Fe4Pt5Ni [P4/mmm] (at 1.5 GPa) was studied in BEEF-vdW, where its density of states within about 0.2 eV of the Fermi energy equals 0.881 states/eV per atom, its DOS spin polarization near E_F equals -50.32 % and its maximum spin magnetic moment on a single atom equals 2.974 μB.
tetragonal RhPtAl2 [P4/mmm] was studied in PBEsol, where its atomic volume equals 13.7 Å³/atom.
Within PET-OMAD-S (machine-learned potential), triclinic Sr4Ca4Mg3Ag [P1] (pressure: 4 GPa) (remark: doubtful: the cells may differ in a second way, such as a distortion that only some of them made, so their differences needn't come from the stated change) is found to have an atomic volume of 31.1 Å³/atom.
hexagonal WC (-3% uniaxial deformation along [11-20]) was studied in PBEsol, where its density of states within about 0.2 eV of the Fermi energy equals 0.138 states/eV per atom, its strain energy per atom equals 19.73 meV atom⁻¹ and its uniaxial tensile stress (negative in compression) equals -21.41 GPa.
orthorhombic Hf2Ir5Mn [Amm2] was studied in vdW-DF-cx, where its calculated E_g equals 0.00 eV.
Within SCAN, tetragonal LaTi2B2 [I4/mmm] is found to have a calculated E_g of 0.00 eV.
Within rMS-RPBEl, cubic SrPbO3 [Pm-3m] is found to have a formation energy of -1.44 eV atom⁻¹. In the lab, SrPbO3 (Pnma) shows a formation enthalpy of -949.4 kJ/mol (powder, 298.15 K, isoperibol solution calorimetry in 6M HCl).
Within r²SCAN, orthorhombic Mg3P2O8 [Cmce] ((001) plane strained biaxially by +2%) is found to have an a of 6.002 Å, a b lattice parameter of 11.12 Å, a unit-cell parameter c of 7.810 Å, a D_calc of 3.349 g/cc, a mean nearest-neighbour distance of 1.652 Å and a shortest P–neighbor distance in the first coordination shell of 1.538 Å. Experimentally, unstrained Mg3P2O8 (monoclinic, P21/c) has a density of 2.74 g/cm³.
Within PET-OMat-S (machine-learned potential), tetragonal MoCu2Al [P4/mmm] is found to have a Hill-averaged shear modulus G_H of 73.05 GPa, a Young's modulus (Voigt–Reuss–Hill average) of 190.8 GPa, a C11 of 240.5 GPa, a C12 of 121.6 GPa, a C13 of 144.1 GPa and a C33 of 183.8 GPa.
Cu2CdSiS4 [Aem2] was studied in PBEsol, where its formation energy equals -0.44 eV atom⁻¹.
HfZr2S2Se4 [P3m1] was studied in LDA (remark: doubtful: it includes the strain energy of another functional's geometry), where its formation energy equals -1.45 eV atom⁻¹.
orthorhombic CS2 [Pbcn] (pressure: 0.5 GPa) was studied in HSE06+D3, where its calculated direct gap E_g,dir equals 3.900 eV and its m_h* (harmonic average over directions) equals 1.132 m_0.
tetragonal In4P3Bi [I-42m] was studied in optB88-vdW, where its atomic volume equals 29.7 Å³/atom.
Within SG4, orthorhombic GaAlAsSb [Pmc2_1] (remark: without LO-TO splitting) is found to have a highest Γ-point phonon frequency of 351 1/cm.
orthorhombic ScVO3 [Pnma] (+1% [010] uniaxial strain, lateral dimensions fixed) was studied in r²SCAN, where its net magnetic moment μ equals 0.40 μB per atom.
Within PBEsol+DMFT, tetragonal Pd3Ni5 [P4/mmm] is found to have a largest long-lived d-shell local moment in the paramagnetic state of 0.592 μB, a largest instantaneous d-shell moment m_inst of 1.053 μB and a quasiparticle mass renormalization of 2.673.
Within vdW-DF, tetragonal NaMg2AlSe4 [I-42m] (remark: doubtful) is found to have a m_h* (harmonic average over directions) of 1.944 m_0.
Within PBEsol, gaspéite (NiCO3) (-1% uniaxial deformation along [1-100]) (remark: not the ground state) is found to have an atomic volume of 8.7 Å³/atom. Experimentally, unstrained NiCO3 (R-3c) has a volume of 8.98 Å³/atom (diffraction).
tetragonal Ca6Mg2CN [P4/mmm] (pressure: 0.5 GPa) was studied in PBEsol, where its atomic volume equals 25.1 Å³/atom.
monoclinic BiSb3Se6 [C2/c] was studied in GAM, where its density of states within about 0.4 eV of the Fermi energy equals 0.430 states/eV per atom.
Within MACE-MPA-0 (machine-learned potential), monoclinic LuAu4 [C2/m] is found to have an atomic volume of 18.9 Å³/atom.
tetragonal ZrTi3V8N4 [I4mm] was studied in r²SCAN, where its density of states within about 0.4 eV of the Fermi energy equals 0.784 states/eV per atom.
Within PBEsol, DyAgCu4 [F-43m] (+2% biaxial strain in the (111) plane) (remark: doubtful: the reference from which the result counts may be unsound) is found to have a strain energy per atom of -10.22 meV atom⁻¹.
Within LDA, orthorhombic Cs3AuGe4 [Pmmn] (-1.5% [010] uniaxial strain, lateral dimensions fixed) is found to have a m_h* (harmonic average over directions) of 0.442 m_0.